Sc3NSe3 in P-62m, No. 189, +1.5% uniaxial deformation along [11-20] | DFT (LDA) | DOS within ~0.2 eV of EF: 0.073 states/eV per atom
YNbPt2 in Amm2, No. 38 | SevenNet-0 (machine-learned potential) | formation enthalpy: -0.86 eV atom⁻¹
defect chalcopyrite cadmium indium telluride | MACE-MPA-0 (machine-learned potential) | volume: 37.1 Å3/atom [expt.: volume 34.10 Å³/atom (diffraction)]
Si2CO6 in C2, No. 5 | DFT (LDA) | formation enthalpy: -2.51 eV atom⁻¹
LuBiAl2O6 in P4/mmm, No. 123 | DFT (PBEsol) | calculated bandgap energy: 2.35 eV
Ir2PtNiSi4 in Pm, No. 6, biaxially strained by -2% in the (100) plane | DFT (PBEsol) | DOS within ~0.2 eV of EF: 0.252 states/eV per atom | strain energy per atom: 13.55 meV/atom | average in-plane normal stress (+ tensile, − compressive): -7.715 GPa
zinc telluride | Stillinger-Weber (force field) | volume: 28.4 Å3/atom [expt.: volume 28.22 Å³/atom (diffraction)]
Ga4P2AsSb in Amm2, No. 38, -1.5% uniaxial deformation along [100] | DFT (r2SCAN) | volume: 22.7 Å3/atom
cadmium dolomite (MgCdC2O6) | WC | electron effective mass m*: 0.87 m0
Tl8C4Te2SeS in R3m, No. 160, (11-20) in-plane biaxial strain of +2%, no out-of-plane cell relaxation | hybrid DFT (HSE06) (remark: doubtful: it includes the strain energy of another functional's geometry) | strain energy per atom: -25.98 meV/atom
boron nitride in Fmm2, No. 42, -3% uniaxial deformation along [001] | HSE06@PBE | calculated direct gap Eg,dir: 5.972 eV [expt.: BN (hexagonal (h-BN), P63/mmc): smallest direct gap 6.4 eV (film, 300 K, photocurrent spectroscopy)]
SrFe2ZrO6 in Imm2, No. 44, biaxially strained by +0.5% in the (001) plane | DFT (PBEsol) | net spin moment: 0.60 Bohr magnetons per atom
Au2InSb in P21/m, No. 11 | DFT (PBE) | formation enthalpy: -0.12 eV atom⁻¹
Ag2AuSn in P3m1, at 8 GPa | LDA (VWN) | DOS within ~0.4 eV of EF: 0.304 states/eV per atom
rutile TiO2 in P42/mnm, +1% uniaxial strain along [100] | DFT (r2SCAN) | calculated bandgap energy: 2.39 eV [expt.: unstrained TiO2 (rutile, P42/mnm): band gap 3.0 eV]
zinc-blende cadmium sulfide in F-43m, No. 216, biaxially strained by -0.5% in the (110) plane | PET-OMAD-S (machine-learned potential) | strain energy per atom: 0.306 meV/atom | average in-plane normal stress (+ tensile, − compressive): -0.409 GPa
Ni4AlAs3 in P-3m1, No. 164, P-3m1-type order, 12% pairs of dissimilar atoms | DFT (PBEsol) | formation enthalpy: -0.35 eV atom⁻¹
InB7N8 in Cmm2, No. 35, at 8 gigapascals | GFN1-xTB (tight binding) | calculated direct gap Eg,dir: 2.527 eV
Si4C3Ge in R3m, No. 160 | DFT (LDA) (remark: doubtful: it includes the strain energy of another functional's geometry) | formation enthalpy: 0.04 eV atom⁻¹
shandite-type Ni3Sn2S2 in R-3m, at 20 GPa | DFT (LDA) | DOS within ~0.2 eV of EF: 0.422 states/eV per atom
In2SiS in R3m | DFT (LDA) | volume: 26.3 Å3/atom
Zr3Ge3Si6N16 in P1 | SCAN (remark: doubtful) | hole conductivity effective mass (directional harmonic mean): 2.463 m0
HfSnGe2O8 in Cm | MACE-MPA-0 (machine-learned potential) | compression modulus: 153 GPa
mercuric chloride, nanosheet | DFT (PBEsol) | CBM depth below vacuum: 4.99 eV
HfNb2N3 in P-3m1 | DFT (PBE) | formation enthalpy: -1.26 eV atom⁻¹
ScYN2 in P3m1, No. 156 | DFT (PBEsol) | compression modulus: 141 GPa
AgVF6 in P42nm | PBE+U | net spin moment: 0.00 Bohr magnetons per atom
TiAl3 in I4/mmm, on the lattice of CuAl3 | DFT (PBEsol) | nearest-neighbor distance averaged over all atoms: 2.756 Å | Ti-site bond length averaged over the 12 nearest neighbours: 2.756 Å
lead titanate in P4mm, No. 99, biaxially strained by +1.2% in the (001) plane | DFT (LDA) (remark: doubtful) | lowest q = 0 optical phonon frequency ν_opt (minus sign if imaginary): 20.00 1/cm
V3WO8 in P2/m, No. 10 | DFT (PBEsol) | DOS within ~0.4 eV of EF: 0.480 states/eV per atom | spin polarization P close to the Fermi level: 64.09 %
W3MoS7Te, nanosheet, +1.2% in-plane biaxial strain | DFT (r2SCAN) | electron effective mass m*: 0.34 m0
Nb3W3Al2 in Pmm2, No. 25 | DFT (r2SCAN) | DOS within ~0.2 eV of EF: 0.850 states/eV per atom